Compound  Space group  System  Functional  Result  experimental value
Mn3PrC2  P6/mmm  -  PET-OMat-S (machine-learned potential)  lowest zone-centre optic mode frequency (negative when imaginary) 128.6 cm^-1  -
Mn7CuC2  P4/mmm  -  MACE-MPA-0 (machine-learned potential)  lowest zone-centre optic mode frequency (negative when imaginary) 21.15 cm^-1  -
Mo2C  Pbcn  at 5 GPa  LDA  lowest zone-centre optic mode frequency (negative when imaginary) 149.1 cm^-1  -
MgKAs  P4/nmm  (100) in-plane biaxial strain of +3%, no out-of-plane cell relaxation  PET-OMAD-S (machine-learned potential)  lowest zone-centre optic mode frequency (negative when imaginary) 88.28 cm^-1  -
Ni2PdFe  R3m  -  MACE-MPA-0 (machine-learned potential)  lowest zone-centre optic mode frequency (negative when imaginary) 85.63 cm^-1  -
SnSe  P4/nmm  -  LDA  lowest zone-centre optic mode frequency (negative when imaginary) 53.68 cm^-1  -
wurtzite GaN  P63mc  (0001) in-plane biaxial strain of -1.5%  PBEsol  lowest zone-centre optic mode frequency (negative when imaginary) 134.1 cm^-1; direction-averaged optical dielectric constant 5.744; mean long-wavelength refractive index 2.397  unstrained GaN (P63mc): electronic permittivity 5.35, refractive index 2.6 (near the band-gap wavelength)
SnSiO4  F-43m  -  PBEsol  lowest zone-centre optic mode frequency (negative when imaginary) -117.5 cm^-1  -
InYN2  P4/mmm  -  PBEsol  lowest zone-centre optic mode frequency (negative when imaginary) 114.6 cm^-1  -
ordered In0.5Al0.5Sb  P3m1  (0001) in-plane biaxial strain of +2.4%, no out-of-plane cell relaxation  PBE  lowest zone-centre optic mode frequency (negative when imaginary) 37.29 cm^-1  -
WS2  P63/mmc  (0001) in-plane biaxial strain of -1.2%  PBE+D3(BJ)  lowest zone-centre optic mode frequency (negative when imaginary) 30.68 cm^-1; direction-averaged optical dielectric constant 11.53; mean long-wavelength refractive index 3.396  unstrained WS2 (3R, R3m): electronic permittivity 6.8 (along c, 77 K, derived from reflectance at 0.83 um, liquid-nitrogen temperature); unstrained WS2 (layered, uniaxial, P63/mmc): refractive index 2.44 (at 1550 nm, along c, spectroscopic ellipsometry)
GeSi7  Amm2  +1% uniaxial strain along [001]  CHGNet 0.3.0 (machine-learned potential)  lowest zone-centre optic mode frequency (negative when imaginary) 96.16 cm^-1  -
TiCaO2Se  Pmm2  -  LDA  lowest zone-centre optic mode frequency (negative when imaginary) -187.0 cm^-1  -
ordered SnSe0.75S0.25  Pm-3m  in the Pb4Se3S lattice  PBE  lowest zone-centre optic mode frequency (negative when imaginary) -117.7 cm^-1  -
Al3NPAs  Cm  -  MACE-MPA-0 (machine-learned potential)  lowest zone-centre optic mode frequency (negative when imaginary) 67.88 cm^-1  -
K4PBr  R-3m  -  PBEsol  lowest zone-centre optic mode frequency (negative when imaginary) 47.82 cm^-1  -